Simulation summary

At the r²SCAN level, Gd2WO6 in C2/c shows a crystal density of 8.32 g/cm^3, a decomposition energy (negative if stable) of -39 meV per atom and a cohesive energy of the solid of 6.92 eV/atom.
According to PBEsol, Ti2NbO6 in P-31m (compare: mixture) has a V0 (PBEsol) of 10.54 Å³ per atom, an energy of formation ΔEf (GGA-PBEsol) of -2.914 eV/atom and a maximum local magnetic moment (PBEsol) of 0.11 μB.
At the r2SCAN+rVV10 level, MgHg4Te5 in I-4m2 shows a crystal density of 7.06 g/cm^3, a decomposition energy (negative if stable) of 7 meV per atom and a cohesive energy of the solid of 2.06 eV/atom.
At the RPBE level, the (100) surface of Hf5Ge2Si2 in Cmce shows a DFT (RPBE) adsorption energy for H* of -0.73 eV, a RPBE-calculated adsorption energy E_ads for OH of -1.67 eV and a difference in adsorption energy (H minus OH) calculated with the RPBE functional of 0.93 eV.
At the r²SCAN level, HfZrGe4 in Amm2 shows a modulus of elasticity in shear of 77 GPa and an E-modulus of 190 GPa.
According to r2SCAN+rVV10, La5RuTe4 in I4/m has a modulus of elasticity in shear of 28 GPa and an E-modulus of 72 GPa.
At the r²SCAN level, LaRhS3 in Pnma shows a net magnetic moment μ of 0.00 μB per atom.
According to r²SCAN, YSiO in P4/nmm has a compression modulus of 94 GPa.
According to r²SCAN, the (14-50) surface of Zr3Pd4 in R-3 has a work function φ of 3.99 eV.
According to PBEsol, the (210) surface of HfPtSi in Pnma has a work function φ of 4.48 eV.
At the r²SCAN level, HfAl2Ge in I-4m2 shows a modulus of elasticity in shear of 76 GPa and an E-modulus of 187 GPa.
According to r2SCAN, against HSE06's band edges, interstitial C in Zn2TaN3 in Cmc21 has a donor ionisation energy (EC − ED) of 1.71 eV, a defect acceptor level above the valence band edge of 2.60 eV and a depth of the defect's deepest level from the nearer band edge of 1.71 eV.
Experimentally, NaAgF4 (I4/mcm) has a density of 4.23 g/cm³ (KBrF4 type, powder, X-ray density). According to r2SCAN+rVV10, NaAgF4 in I4/mcm has a crystal density of 4.46 g/cm^3, a decomposition energy (negative if stable) of -96 meV per atom and a cohesive energy of the solid of 3.22 eV/atom.
When WN (P-6m2) is measured, the volume is 10.23 Å³/atom (diffraction). According to r²SCAN, δ-WN in P-6m2 has a cell volume per atom of 10.2 Å³ per atom.
According to r²SCAN, Zn24Ga24AsO24N23 in Cm has a crystal density of 5.87 g/cm^3, a decomposition energy (negative if stable) of 97 meV per atom and a cohesive energy of the solid of 4.02 eV/atom.
At the r²SCAN level, the (100) surface of SrCaSi in Pnma shows an ionisation energy of 2.23 eV.
According to r²SCAN, the (112) surface of CaAl12 in I4/mmm has a surface energy of 0.90 J/m2.
According to r²SCAN, MnFeCo2 in Fm-3m has a net magnetic moment μ of 2.28 μB per atom.
According to r2SCAN+rVV10, Fe2Ga2Se5 in P-3m1 has a largest atomic magnetic moment of 3.35 μB and a magnetisation μ0M of 0.00 T.
According to r²SCAN, the (311) surface of Pd3S4 in Fd-3m has a surface energy of 0.77 J/m2.
At the r²SCAN level, the (221) surface of L12 Fe3Al in Pm-3m shows a work function φ of 4.34 eV.
At the PBEsol level, Sc3Bi2S in Immm shows a net magnetic moment μ of 0.00 μB per atom.
At the the study of adsorption in HSE06 (starting from r2SCAN's structures) level, the (100) surface of cubic NiO (slab: large) shows an energy of hydrogen adsorption with the Heyd–Scuseria–Ernzerhof (HSE06) functional of 1.06 eV.
According to RPBE, the (0001) surface of Cs2Ag3Bi2 in R-3m (slab: large) (remark: relaxed again to an a axis 6% longer than its try's) has a DFT (RPBE) adsorption energy for H* of -0.069 eV.